Within GGA-PBEsol, WZrC [P3m1] (remark: doubtful) is found to have a basal-plane ρe-ph at room temperature of 137.1 μΩ-cm, a phonon-limited electrical resistivity ρc at room temperature of 159.1 μΩ-cm, a dimensionless electron–phonon coupling λel-ph of 0.467 and an electron mean free path at room temperature of 2.413 nm. Within GW (G0W0 from PBE), 2H-NbLiS2 [P6_3/mmc] (-1.5% uniaxial strain along [0001]) is found to have a calculated energy gap of 1.0 eV. full-Heusler NbFe2Al [Fm-3m] was studied in GGA-PBEsol, where its polycrystalline shear modulus in the Voigt-Reuss-Hill approximation equals 135.4 GPa, its VRH Young's modulus equals 339.4 GPa, its C11 equals 414.5 GPa, its C12 equals 135.9 GPa and its C44 equals 132.9 GPa. silver [Fm-3m] (-3% biaxial strain in the (001) plane) was studied in WC, where its atomic volume equals 17 Å³ per atom. In the lab, unstrained Ag (Fm-3m) shows a volume of 16.87 Å³/atom (diffraction). Within GGA-PBEsol, SrCa3 [Pm-3m] is found to have an atomic volume of 43 Å³ per atom. Within GGA-PBEsol, Mg2La [Fd-3m] (on the lattice of LaAl2) is found to have an electronic density of states near the Fermi level (within about 0.2 eV) of 0.662 states/eV per atom, an orientationally averaged unscreened plasma frequency of 4.212 eV and a direction-averaged resistivity scaling figure of merit (ρ0λ) of 13.46 10⁻¹⁶ Ω m². B4P3N [Cm] was studied in PET-OMAD-S (machine-learned potential), where its heat of formation equals -0.3 eV atom⁻¹. Within GGA-PBE, zinc-blende boron nitride (-0.5% biaxial strain in the (111) plane) is found to have a calculated Eg (direct) of 8.665 eV. Experiment gives BN (hexagonal layered, P63/mmc) a smallest direct gap of 6.36 eV (film, 300 K, photocurrent excitation spectroscopy). cubic perovskite potassium magnesium fluoride [Pm-3m] (on the lattice of RbMgF3) was studied in GGA-PBEsol, where its average nearest-neighbor distance ⟨dNN⟩ equals 2.200 Å and its average K-site bond length (12 nearest neighbors) equals 2.873 Å. GaSrSiH [P3m1] was studied in LDA, where its calculated energy gap equals 0.2 eV. beryllium sulfate [I-4] (+1.2% biaxial strain in the (001) plane) was studied in GLLB-SC (remark: doubtful), where its directional harmonic mean hole mass ⟨1/mh*⟩⁻¹ equals 6.000 m0. Within GGA-PBEsol, rhombohedral aluminum carbide (+0.8% uniaxial strain along [0001]) is found to have an average strain perpendicular to the loading direction of -0.095 %. Within GGA-PBEsol, CuNi [P4/mmm] (on the lattice of IrCu) is found to have a softest optical mode frequency at q = 0 (negative if unstable) of 149.2 1/cm. CdZnS2 [P3m1] was studied in HSE06, where its calculated Eg (direct) equals 2.568 eV. Within GGA-PBEsol, zinc-blende Si0.5Ge0.5 (remark: without LO-TO splitting) is found to have a maximum zone-center phonon frequency (no LO-TO splitting) of 407 1/cm. In the lab, Si0.5Ge0.5 (diamond-type random alloy, Fd-3m) shows a highest zone-centre phonon of 490 cm⁻¹ (film, 300 K, Raman scattering). alpha-Ta2C [P-3m1] was studied in PET-OMAD-S (machine-learned potential), where its polycrystalline shear modulus in the Voigt-Reuss-Hill approximation equals 110.0 GPa, its VRH Young's modulus equals 284.9 GPa, its C11 equals 422.5 GPa, its C12 equals 117.2 GPa, its C13 equals 148.5 GPa and its C33 equals 418.0 GPa. Within AM05, 2H-CuScO2 is found to have an electron effective mass of 1.04 m0. GaSrGeH [P3m1] (+0.5% biaxial strain in the (0001) plane) was studied in WC, where its strain energy equals 0.324 meV atom⁻¹ and its mean in-plane stress σ∥ (positive = tensile) equals 0.782 GPa. hexagonal zinc sulfide (at 4 GPa) was studied in GGA-PBEsol, where its C33 equals 171.4 GPa, its C44 equals 27.22 GPa, its Voigt-Reuss-Hill Poisson ratio ν_VRH equals 0.346, its longitudinal wave velocity of the polycrystalline aggregate equals 5.646 km/s, its polycrystalline transverse sound velocity equals 2.736 km/s and its θD^el equals 347.2 K. In the lab, ZnS (F-43m) at ambient pressure shows a transverse speed of sound of 2.776 km/s (295 K, Voigt-Reuss-Hill average of measured elastic constants). In the lab, ZnS (P63mc) at ambient pressure shows a C33 of 138 GPa (single crystal, ultrasonic), a C44 of 28 GPa (single crystal, ultrasonic) and a Poisson's ratio of 0.31 (single crystal). In the lab, ZnS (cubic, F-43m) at ambient pressure shows a Debye temperature of 330 K. In the lab, ZnS (sphalerite, F-43m) at ambient pressure shows a longitudinal speed of sound of 5.38 km/s (isotropic polycrystal average). Within GGA-PBEsol, ZnKSb [P6_3/mmc] is found to have a bulk elastic modulus of 28 GPa. Within GGA-PBE, ordered Mg0.5Zn0.5Se [R-3m] (-3.6% uniaxial strain along [0001]) is found to have a strain energy of 8.847 meV atom⁻¹ and a uniaxial stress (+ tensile, − compressive) of -3.821 GPa. Within revPBE, AlInN2 [R-3m] (on the lattice of ScInN2) is found to have a calculated energy gap of 0.5 eV. In the lab, Al0.5In0.5N (alloy, wurtzite, P63mc) shows an optical gap of 2.56 eV (film, sputtered on sapphire, degenerate n-type 10^20-10^21 cm-3, Burstein-Moss shifted). Within GGA-PBEsol, Cr3Si-type OsNb3 is found to have a heat of formation of -0.3 eV atom⁻¹. hcp yttrium [P6_3/mmc] was studied in GGA-PBEsol, where its atomic volume equals 31 Å³ per atom. In the lab, Y (P63/mmc) shows a volume of 33.18 Å³/atom (diffraction).